{"formula": "cubic Ti3Pt", "sg": "Pm-3n", "xc": "MEAM (force field)", "remark": "without LO-TO splitting", "highest zone-center phonon frequency [cm-1]": 372}
{"formula": "orthorhombic Al4HfTiO10", "sg": "Amm2", "xc": "hybrid DFT (HSE06)", "remark": "without LO-TO splitting", "highest zone-center phonon frequency [cm-1]": 885}
{"formula": "rhombohedral Hg7Se6Te", "sg": "R3m", "case": "lattice parameters set to Cd7Se6Te values", "xc": "DFT-PBEsol", "remark": "without LO-TO splitting", "highest zone-center phonon frequency [cm-1]": 182}
{"formula": "trigonal Mg2CdHgTe4", "sg": "P3m1", "case": "+1% equibiaxial strain in (0001)", "xc": "SevenNet-l3i5+D3(BJ) (machine-learned potential)", "remark": "without LO-TO splitting", "highest zone-center phonon frequency [cm-1]": 240}
{"formula": "CuO", "sg": "F-43m", "case": "+1.2% uniaxial strain along [110]", "xc": "hybrid DFT (HSE06)", "remark": "without LO-TO splitting", "highest zone-center phonon frequency [cm-1]": 243, "expt.": "unstrained CuO (monoclinic tenorite, C2/c): highest zone-centre phonon = 633.5 cm⁻¹ (powder, in situ Raman)"}
{"formula": "rhombohedral CrSbF6", "sg": "R-3", "xc": "DFT (r2SCAN)", "remark": "doubtful: it relaxed to a cell whose proportions differ from the given one's by over 8%; without LO-TO splitting", "highest zone-center phonon frequency [cm-1]": 565}
{"formula": "tetragonal MnCo2Pt", "sg": "P4/mmm", "xc": "HISS", "remark": "without LO-TO splitting", "highest zone-center phonon frequency [cm-1]": 265}
{"formula": "monoclinic Ca4Cu3AuGa2", "sg": "Cm", "case": "-1% equibiaxial strain in (001)", "xc": "DFT (r2SCAN)", "remark": "without LO-TO splitting", "highest zone-center phonon frequency [cm-1]": 218}
{"formula": "orthorhombic K2ZnSe2", "sg": "Ibam", "case": "lattice parameters set to K2ZnTe2 values", "xc": "DFT-PBEsol", "remark": "without LO-TO splitting", "highest zone-center phonon frequency [cm-1]": 198}
{"formula": "FeCo2Pt", "sg": "P4/mmm", "xc": "HISS", "remark": "doubtful: it relaxed to a cell whose proportions differ from the given one's by over 8%; without LO-TO splitting", "highest zone-center phonon frequency [cm-1]": 266}
{"formula": "orthorhombic Sc2Ni4BCSi2", "sg": "Amm2", "xc": "hybrid DFT (HSE06)", "remark": "without LO-TO splitting", "highest zone-center phonon frequency [cm-1]": 670}
{"formula": "tetragonal MgCaTe2", "sg": "P4/mmm", "xc": "PET-OMAD-S (machine-learned potential)", "remark": "without LO-TO splitting", "highest zone-center phonon frequency [cm-1]": 205}